Compound	Symmetry	System	Functional	Remark	Result	experiment
Sr2CaSnTe2Se2	P2/m	-	DFT-r2SCAN	-	ρ_calc 4.799 g/cm³; average nearest-neighbor distance 3.155 Å; unit-cell edge length a 7.792 Å; length of lattice vector b 4.501 Å; cell length c 7.823 Å; ∠(a, c) of the conventional cell 109.6 degrees	-
rutile-type ZrO2	-	-	PET-OMat-S (machine-learned potential)	-	lowest optical-branch frequency at the BZ center (negative for an imaginary mode) 76.62 1/cm	-
BeCN2	I-4m2	under 5 GPa pressure	PET-OMat-S (machine-learned potential)	-	volume 9.2 Å³/atom	-
Mn3FeRh2	P4/mmm	-	LAK	doubtful: it includes the strain energy of another functional's geometry	enthalpy of formation -0.25 eV atom⁻¹	-
KNa2ZnH5	Immm	biaxially strained by -1.5% in the (001) plane	WC	-	computed bandgap energy 0.81 eV	-
Cu7Co	Fm-3m	-	MACE-MPA-0 (machine-learned potential)	not the ground state	GH 51.84 GPa; E_Hill 137.7 GPa; single-crystal elastic constant C11 166.2 GPa; single-crystal elastic constant C12 117.6 GPa; single-crystal elastic constant C44 85.61 GPa; Poisson's ratio (Hill) 0.328	-
CsNa2Bi	Pmmn	-1% uniaxial strain along [010]	TPSS	doubtful: the gap is so narrow that the bands may be crossed or inverted	computed smallest direct gap 0.133 eV	-
ScBiSe	I4/mmm	-	DFT-r2SCAN	-	volume 25.1 Å³/atom	-
Mg2Ta2O7	C2/m	-	DFT-PBEsol	-	volume 13.5 Å³/atom	-
HfTe2	R-3m	-	optB86b-vdW	without LO-TO splitting	maximum zone-center phonon frequency (no LO-TO splitting) 177 1/cm	-
MgCu2Ga	P4/mmm	-	vdW-DF-cx	-	density of states within about 0.2 eV of the Fermi energy 0.268 states/eV per atom; average vF 11.04 10⁵ m/s	-
CdGeP2 chalcopyrite	-	biaxially strained by -2% in the (110) plane	DFT-HSE06	-	perpendicular strain ε⊥ along the (110) normal 1.462 %	-
beta-GaSe	-	uniaxially strained by -0.75% along [1-100]	DFT (LDA)	-	strain energy 0.448 meV per atom; σ (uniaxial, tension positive) -0.696 GPa	-
SnGeSe4	P-42c	-	DFT-PBEsol	-	enthalpy of formation -0.24 eV atom⁻¹	-
ScNaSSe	R3m	-	DFT (LDA)	-	enthalpy of formation -1.64 eV atom⁻¹	-
Mo2Ge	I4/mcm	-	PET-MAD-S 1.6 (machine-learned potential)	-	highest Γ-point phonon frequency of the simulation cell 335.6 1/cm	-
AuVO3	R-3	-	r2SCAN+rVV10	-	conduction-band effective mass 2.70 m_0	-
GeBiF5	C2/c	constrained to the SnBiF5 lattice	DFT-PBEsol	without LO-TO splitting	maximum zone-center phonon frequency (no LO-TO splitting) 479 1/cm	-
BeSe	P4_2/mnm	uniaxially strained by +1% along [001]	DFT-PBEsol	without LO-TO splitting	maximum zone-center phonon frequency (no LO-TO splitting) 563 1/cm	BeSe (F-43m): highest zone-centre phonon 501 cm⁻¹ (film, Raman scattering)
NaCu4P3	R-3m	-	DFT-PBEsol	-	density of states within about 0.2 eV of the Fermi energy 0.435 states/eV per atom; GH 28.79 GPa; E_Hill 76.17 GPa; single-crystal elastic constant C11 132.8 GPa; single-crystal elastic constant C12 74.36 GPa; single-crystal elastic constant C13 37.91 GPa	-
Cd3ZnSe2Te2	P3m1	-	Stillinger-Weber (force field)	-	GH 24.24 GPa; E_Hill 62.50 GPa; single-crystal elastic constant C11 83.49 GPa; single-crystal elastic constant C12 33.80 GPa; single-crystal elastic constant C13 30.80 GPa; single-crystal elastic constant C33 87.11 GPa	-
HPbSeCl	C2/m	-1.5% biaxial strain in the (001) plane	r2SCAN+rVV10	-	computed smallest direct gap 2.177 eV	-
HfMoS3Te	P3m1	at 2 GPa	r2SCAN+D3(BJ)	-	unit-cell edge length a 3.335 Å; cell length c 12.68 Å; ρ_calc 6.775 g/cm³; average nearest-neighbor distance 2.524 Å; min. S–1NN distance 2.439 Å; first-shell S bond distance (max.) 2.459 Å	-
YCu2Si2	I4/mmm	-	DFT-r2SCAN	-	bulk modulus B0 125 GPa	-